Calculated properties

Experiment gives MgTe (F-43m) a band gap of 3.5 eV (quoted in the Experimental column of Table 1).
Q: What does HSE06 give for MgTe [Pmmn, no. 59]?
A: The calculated smallest valence-to-conduction band gap at the same k-point is 3.196 eV.

Q: What does HSE06 give for Ba2SrMn2O8 [R-3m] (-0.75% biaxial strain in the (0001) plane)?
A: The calculated VBM–CBM gap is 3.41 eV.

Q: What does HSE03 give for ordered PbSi0.5Ge1.5 [P3m1, no. 156]?
A: The lowest zone-centre optic mode frequency (negative when imaginary) is 30.98 1/cm.

Q: What does OFR2 give for Cu2MgGeSSe3 [Cm, no. 8] (at 2 GPa)?
A: The calculated VBM–CBM gap is 0.51 eV.

Q: What does PBEsol give for K2Tl2Se3S [Fmm2] (remark: doubtful)?
A: The ε_s is 13.0.

Task: estimate the r2SCAN result for Lu2Si2S7 [C2/m, no. 12].
Answer: heat of formation -1.33 eV per atom

Task: estimate the PBEsol result for AlB4N5 [Imm2] (at 6 GPa).
Answer: mean atomic volume 6.6 A^3/atom

Q: What does r2SCAN+D3(BJ)-ATM give for MgHgZnS3 [Imm2, no. 44]?
A: The calculated VBM–CBM gap is 1.69 eV.

Task: estimate the GFN1-xTB (tight binding) result for InAl2P3 [Imm2, no. 44] (-1.2% equibiaxial strain in (001)).
Answer: E_strain 1.984 meV per atom and half-trace of the in-plane stress tensor (compression negative) -1.167 GPa

Q: What does SOGGA give for Sr2TiSnO6 [I4/m, no. 87]?
A: The mean atomic volume is 12.5 A^3/atom.

Task: estimate the r2SCAN result for Pb2BiInS5 [Cmc21].
Answer: lowest zone-centre optic mode frequency (negative when imaginary) 12.37 1/cm

Q: What does HSE06 give for Mg3PCl3 [Pm-3m, no. 221]?
A: The calculated VBM–CBM gap is 3.29 eV.

Q: What does PBEsol give for TiZr2N [Immm, no. 71]?
A: The near-Fermi-level density of states (DOS, window half-width ≈ 0.2 eV) is 0.764 states/eV per atom, the ⟨v_F⟩ is 2.934 10⁵ m/s, the Voigt–Reuss–Hill shear modulus is 70.54 GPa, the VRH Young's modulus is 182.7 GPa, the polycrystalline Poisson's ratio ν (Hill average) is 0.295 and the longitudinal acoustic velocity (polycrystalline average) is 6.275 km s⁻¹.

Task: estimate the MS-PBEl result for LaRu [P63/mmc].
Answer: ⟨v_F⟩ 6.170 10⁵ m/s

Q: What does optB88-vdW give for BaSrCa2N8 [P2]?
A: The mean atomic volume is 15.1 A^3/atom.

Task: estimate the PET-OMat-S (machine-learned potential) result for ordered LaHf0.5Zr0.5Ge [Immm, no. 71].
Answer: Voigt–Reuss–Hill shear modulus 21.62 GPa, VRH Young's modulus 58.00 GPa, polycrystalline Poisson's ratio ν (Hill average) 0.341, longitudinal acoustic velocity (polycrystalline average) 3.451 km s⁻¹, polycrystalline transverse sound velocity 1.694 km s⁻¹ and Debye characteristic temperature from elastic data 192.5 K

Q: What does HSE06 give for CoW [Pm-3m, no. 221] (lattice fixed to that of CoFe)?
A: The calculated VBM–CBM gap is 0.00 eV.

Q: What does PET-OMAD-S (machine-learned potential) give for NaIrSeS [Cm]?
A: The maximum zone-centre vibrational frequency of the computational cell is 324.6 1/cm and the ΔE_mix vs. R-3m NaIrS2 and R-3m NaIrSe2 is 7.939 meV per atom.

Task: estimate the PBEsol result for TiIrGe [P-6m2, no. 187].
Answer: bulk modulus B_0 212 GPa

Q: What does mBEEF give for ZrCuAg [I4mm, no. 107]?
A: The heat of formation is -0.11 eV per atom.

Q: What does SCAN give for TiNi2P2 [I4/mmm, no. 139] (remark: doubtful: it includes the strain energy of another functional's geometry)?
A: The heat of formation is -0.72 eV per atom.

Q: What does r2SCAN+D3(BJ) give for ordered HfSSe0.5Te0.5 [P3m1, no. 156] (remark: without LO-TO splitting)?
A: The highest-frequency Γ mode without LO–TO splitting is 313 1/cm.

Task: estimate the HISS+SOC result for Ga2S2Se [Cc, no. 9].
Answer: calculated smallest valence-to-conduction band gap at the same k-point 3.414 eV

Q: What does r2SCAN give for Hf2V2CN2 [Imm2]?
A: The λ_ep is 0.695 and the mean free path of electrons at 300 K is 1.804 nm.